With r2SCAN, we obtain for Sc4P3S (space group Pm-3m) a volume of 18 Å³/atom.

Calculations on cubic ZnPb3O4 (space group I-43m, no. 217) with r2SCAN yield a net magnetic moment of 0.0 μB/atom.

Calculations on α-CF4 (space group C2/c) with optB86b-vdW yield a volume of 13 Å³/atom. Measurements on it find a volume of 13.32 Å³/atom (diffraction).

With r2SCAN, we obtain for rhombohedral Ti4ScN5 (space group R-3m, no. 166) a volume of 10 Å³/atom.